First-principles data

W15O37N3 (space group C2/m) was studied in DFT-r2SCAN, where its bulk modulus equals 235 GPa. CdZn2S3 (space group Cc) was studied in DFT-r2SCAN, where its bulk modulus equals 72 GPa. ZnTi6N4 (space group Cmcm) was studied in DFT-r2SCAN, where its bulk modulus equals 215 GPa. Within r2SCAN+rVV10, Zn4Te3Se (space group P-43m) is found to have a bulk modulus of 55 GPa. Gd2CdO4 (space group Fd-3m) was studied in DFT-r2SCAN, where its bulk modulus equals 120 GPa. Ru8Ga4Sn9 (space group C2/c) was studied in DFT-r2SCAN, where its bulk modulus equals 149 GPa. Rh2InP (space group Pmmn) was studied in DFT-r2SCAN, where its bulk modulus equals 158 GPa. Within r2SCAN+rVV10, MgCdTe2 (space group R3m) is found to have a bulk modulus of 40 GPa. Within DFT-r2SCAN, Sr18NiTi6Ge2O36 (space group Fmmm) is found to have a bulk modulus of 136 GPa. Within r2SCAN+rVV10, LiGa6Si (space group Cmc21) is found to have a bulk modulus of 60 GPa. Within r2SCAN+rVV10, GeSbTe3 (space group R-3) is found to have a bulk modulus of 25 GPa. ordered Hf0.5Ti0.5O2 (space group P21) was studied in DFT-r2SCAN, where its bulk modulus equals 205 GPa. Experimentally, Hf0.5Ti0.5O2 (columbite-type (alpha-PbO2), disordered cations, Pbcn) has a bulk modulus of 147 GPa (ceramic, 300 K, high-pressure x-ray diffraction). ThOs4As9P3 (space group R3) was studied in DFT-r2SCAN, where its bulk modulus equals 154 GPa. Within DFT-r2SCAN, La2NiCu3Si4 (space group P-4m2) is found to have a bulk modulus of 118 GPa. ordered Rb0.5K0.5BaTiNbO6 (space group Pm) was studied in DFT-r2SCAN, where its bulk modulus equals 110 GPa. Li3Nd2(BO3)3 (space group P21/c) was studied in r2SCAN+rVV10, where its bulk modulus equals 114 GPa. Li2TlBi (space group Fm-3m) was studied in r2SCAN+rVV10, where its bulk modulus equals 33 GPa. Within r2SCAN+D4, Bi2CdSe4 (space group R-3m) is found to have a bulk modulus of 35 GPa. Within r2SCAN+rVV10, KNbTe2 (space group P-6m2) is found to have a bulk modulus of 49 GPa. Mg2PtAu (space group Fm-3m) was studied in r2SCAN+rVV10, where its bulk modulus equals 117 GPa. LiPd3H4 (space group Pbam) was studied in DFT-r2SCAN, where its bulk modulus equals 102 GPa. Within r2SCAN+U, BaCu2O4 (space group Fmmm) is found to have a bulk modulus of 68 GPa. PtTe (space group P63/mmc) was studied in r2SCAN+rVV10, where its bulk modulus equals 135 GPa. Within r2SCAN+rVV10, CsAgSiTe3 (space group P213) is found to have a bulk modulus of 14 GPa. rhombohedral nickel trifluoride (space group R-3c) was studied in DFT-r2SCAN, where its bulk modulus equals 60 GPa. ZnIn3As3Te (space group R3m) was studied in r2SCAN+rVV10, where its bulk modulus equals 57 GPa. Within DFT-r2SCAN, vanadium disilicide (space group Fddd) is found to have a bulk modulus of 185 GPa. In experiments on VSi2 (P6222), the bulk modulus is 167.2 GPa (single crystal, Hill average of measured single-crystal elastic constants). Within DFT-r2SCAN, ordered ScInTe1.5Se0.5 (space group R3m) is found to have a bulk modulus of 36 GPa. Within DFT-r2SCAN, Nb9Ge2Sb (space group P-3c1) is found to have a bulk modulus of 180 GPa. Within DFT-PBEsol, SrPt3Si (space group P4mm) is found to have a bulk modulus of 146 GPa. Ga4Si (space group I4/m) was studied in DFT-PBEsol, where its bulk modulus equals 64 GPa. Pd5B (space group P21/c) was studied in DFT-r2SCAN, where its bulk modulus equals 173 GPa.